DFT results

GGA-PBE gives cubic KSrIn3P4 (P-43m) an enthalpy of formation of -0.13 eV atom⁻¹.
GGA-PBE gives YCo4Sb2 (P42/mnm) an enthalpy of formation of -0.23 eV atom⁻¹.
GGA-PBE predicts that trigonal CoCu (P-3m1) has an enthalpy of formation of 0.06 eV atom⁻¹.
revPBE gives NbWTi2O8 (Imm2) (remark: doubtful: it includes the strain energy of another functional's geometry) an enthalpy of formation of -2.41 eV atom⁻¹.
MACE-MPA-0 (machine-learned potential) predicts that ScTaO4 (Pnc2) has an enthalpy of formation of -3.35 eV atom⁻¹.
PET-OMat-S (machine-learned potential) predicts that trigonal BaSrIn4P4 (P-3m1) has an enthalpy of formation of -0.60 eV atom⁻¹.
GGA-PBEsol gives triclinic Cd2B2O5 (P-1) an enthalpy of formation of -1.90 eV atom⁻¹.
SevenNet-l3i5 (machine-learned potential) predicts that monoclinic ZrSi3C2Ge2 (Pm) has an enthalpy of formation of 0.00 eV atom⁻¹.
GGA-PBEsol gives tetragonal InNbO4 (P-4m2) an enthalpy of formation of -2.20 eV atom⁻¹.
DFT-LDA predicts that orthorhombic HfPbO4 (Cmmm) has an enthalpy of formation of -2.49 eV atom⁻¹.
PET-OMat-S (machine-learned potential) predicts that cubic Li2AgTl (Fm-3m) has an enthalpy of formation of -0.24 eV atom⁻¹.
GGA-PBEsol gives H2CdGeO4 (Pm) an enthalpy of formation of -1.36 eV atom⁻¹.
r²SCAN gives tetragonal WS2 (P42/mnm) (remark: doubtful: it includes the strain energy of another functional's geometry) an enthalpy of formation of -0.47 eV atom⁻¹. Measurements on WS2 (P63/mmc) find a formation enthalpy of -259.4 kJ/mol, or -0.8962 eV/atom (thermochemical tables).
r²SCAN gives tetragonal InLaNb2O7 (I-4m2) an enthalpy of formation of -2.84 eV atom⁻¹.
SCAN predicts that monoclinic Fe5Co2Ni3 (P2/m) (remark: doubtful: it includes the strain energy of another functional's geometry) has an enthalpy of formation of -0.08 eV atom⁻¹.
GGA-PBE gives tetragonal Sr2PbNbO6 (P4/mmm) an enthalpy of formation of -2.24 eV atom⁻¹.
DFT-LDA predicts that trigonal Tl2Ga2Se3Te (P3m1) (remark: doubtful: it includes the strain energy of another functional's geometry) has an enthalpy of formation of -0.26 eV atom⁻¹.
MACE-MPA-0 (machine-learned potential) gives rhombohedral Ru2CoPtSi8 (R3m) (remark: doubtful: it relaxed to a cell whose proportions differ from the given one's by over 8%) an enthalpy of formation of -0.37 eV atom⁻¹.
GGA-PBEsol predicts that TaSi5C2Ge4 (Pm) has an enthalpy of formation of 0.20 eV atom⁻¹.
SevenNet-0 (machine-learned potential) gives BiAlO3 (C2/m) an enthalpy of formation of -1.97 eV atom⁻¹.
r²SCAN+D3(BJ) predicts that monoclinic In4N3F3 (C2) (remark: doubtful: it includes the strain energy of another functional's geometry) has an enthalpy of formation of -1.10 eV atom⁻¹.
SevenNet-l3i5 (machine-learned potential) predicts that cubic Mg3ZnSe4 (Pm-3m) has an enthalpy of formation of -1.01 eV atom⁻¹.
GGA-PBE gives a 2D sheet of HfTaSe2Te2 (remark: doubtful: it includes the strain energy of another functional's geometry) an enthalpy of formation of -0.78 eV atom⁻¹.
PET-OMat-S (machine-learned potential) gives hexagonal TaMoCN (P-6) an enthalpy of formation of -0.42 eV atom⁻¹.